Within MACE-MPA-0 (machine-learned potential), La2HgSnO6 (space group #123) is found to have a minimum optical phonon frequency ω$_{min}$ at the Γ point (imaginary modes negative) of -216.5 1/cm.

Experimentally, HfSiO4 (phase not stated) at ambient pressure has an electronic permittivity of 3.8. Within DFT (PBEsol), HfSiO4 (space group Cmmm) (at 1.5 GPa) is found to have a minimum optical phonon frequency ω$_{min}$ at the Γ point (imaginary modes negative) of 136.9 1/cm and an orientationally averaged electronic relative permittivity ε$_r$,∞ of 4.313.

A two-dimensional crystal of GaN was studied in DFT (PBE), where its minimum optical phonon frequency ω$_{min}$ at the Γ point (imaginary modes negative) equals 287.8 1/cm.

Within Tersoff (force field), SiGe$_7$ (space group Amm2) (+1% uniaxial strain along [010]) is found to have a minimum optical phonon frequency ω$_{min}$ at the Γ point (imaginary modes negative) of 109.7 1/cm.

Within SevenNet-l3i5 (machine-learned potential), KScZr2O6 (space group Amm2) is found to have a minimum optical phonon frequency ω$_{min}$ at the Γ point (imaginary modes negative) of -40.67 1/cm.

MgCd2ZnO4 (space group R3m) was studied in SevenNet-0 (machine-learned potential), where its minimum optical phonon frequency ω$_{min}$ at the Γ point (imaginary modes negative) equals 42.01 1/cm.

Cd$_2$SeTe (space group R3m) (+2% biaxial strain in the (0001) plane) was studied in Stillinger-Weber (force field), where its minimum optical phonon frequency ω$_{min}$ at the Γ point (imaginary modes negative) equals 62.15 1/cm.

Within r2SCAN meta-GGA, KScNb$_2$O$_6$ (space group P4/mmm) is found to have a minimum optical phonon frequency ω$_{min}$ at the Γ point (imaginary modes negative) of -161.0 1/cm.

Pd$_2$Au (space group Immm) was studied in EAM (force field), where its minimum optical phonon frequency ω$_{min}$ at the Γ point (imaginary modes negative) equals 89.30 1/cm.

chalcopyrite LiGaTe$_2$ was studied in PET-OMat-S+D3(BJ) (machine-learned potential), where its minimum optical phonon frequency ω$_{min}$ at the Γ point (imaginary modes negative) equals 45.06 1/cm.

Cd6SeS2Te3 (space group P31m) was studied in DFT (PBEsol), where its minimum optical phonon frequency ω$_{min}$ at the Γ point (imaginary modes negative) equals 28.78 1/cm.

Hf$_2$SnGeO$_8$ (space group P2/m) was studied in DFT (PBEsol), where its minimum optical phonon frequency ω$_{min}$ at the Γ point (imaginary modes negative) equals 86.65 1/cm, its orientationally averaged electronic relative permittivity ε$_r$,∞ equals 4.609 and its mean long-wavelength refractive index equals 2.147.

cuprite (Cu$_2$O) was studied in DFT (PBE), where its minimum optical phonon frequency ω$_{min}$ at the Γ point (imaginary modes negative) equals 66.82 1/cm.

AgCuAl$_2$ (space group Cm) was studied in SevenNet-0 (machine-learned potential), where its minimum optical phonon frequency ω$_{min}$ at the Γ point (imaginary modes negative) equals 89.93 1/cm.

Within PET-MAD-S 1.6 (machine-learned potential), CuPt-ordered InGaAs2 (space group R3m) is found to have a minimum optical phonon frequency ω$_{min}$ at the Γ point (imaginary modes negative) of 52.56 1/cm.

Within DFT (PBE), CdHgTe2 (space group P3m1) (+1% uniaxial strain along [11-20]) is found to have a minimum optical phonon frequency ω$_{min}$ at the Γ point (imaginary modes negative) of 20.62 1/cm.

Within PET-OMat-S (machine-learned potential), Mg4N (space group Pm-3m) is found to have a minimum optical phonon frequency ω$_{min}$ at the Γ point (imaginary modes negative) of 197.3 1/cm.

Ti3WAl8 (space group Amm2) was studied in SevenNet-0 (machine-learned potential), where its minimum optical phonon frequency ω$_{min}$ at the Γ point (imaginary modes negative) equals 60.29 1/cm.

Within PET-OMat-S (machine-learned potential), NiAg (space group P4/mmm) is found to have a minimum optical phonon frequency ω$_{min}$ at the Γ point (imaginary modes negative) of 157.7 1/cm.

When unstrained SnS2 (P-3m1) is measured, the electronic permittivity is 5.7 (along c) and the refractive index is 2.16 (along c). SnS$_2$ (space group Fd$\bar{3}$m) (-1% uniaxial strain along [110]) was studied in r2SCAN meta-GGA, where its minimum optical phonon frequency ω$_{min}$ at the Γ point (imaginary modes negative) equals 62.69 1/cm, its orientationally averaged electronic relative permittivity ε$_r$,∞ equals 6.395 and its mean long-wavelength refractive index equals 2.529.

Within DFT (PBEsol), Mg$_4$TiSiO$_8$ (space group F$\bar{4}$3m) is found to have a minimum optical phonon frequency ω$_{min}$ at the Γ point (imaginary modes negative) of 185.4 1/cm, an orientationally averaged electronic relative permittivity ε$_r$,∞ of 3.443, a mean long-wavelength refractive index of 1.856 and an optical birefringence (extraordinary minus ordinary) of 0.000.

In$_2$PAs (space group P$\bar{4}$m2) (+0.8% biaxial strain in the (110) plane) was studied in PET-MAD-S 1.6+D3(BJ) (machine-learned potential), where its minimum optical phonon frequency ω$_{min}$ at the Γ point (imaginary modes negative) equals 60.48 1/cm.

LaYAl$_2$O$_6$ (space group R32) was studied in DFT (PBE), where its minimum optical phonon frequency ω$_{min}$ at the Γ point (imaginary modes negative) equals -83.78 1/cm, its orientationally averaged electronic relative permittivity ε$_r$,∞ equals 4.461, its mean long-wavelength refractive index equals 2.112 and its optical birefringence (extraordinary minus ordinary) equals -0.037.

Within DFT (PBEsol), In$_3$P$_2$Sb (space group I$\bar{4}$m2) (at 3 GPa) is found to have a minimum optical phonon frequency ω$_{min}$ at the Γ point (imaginary modes negative) of 34.33 1/cm.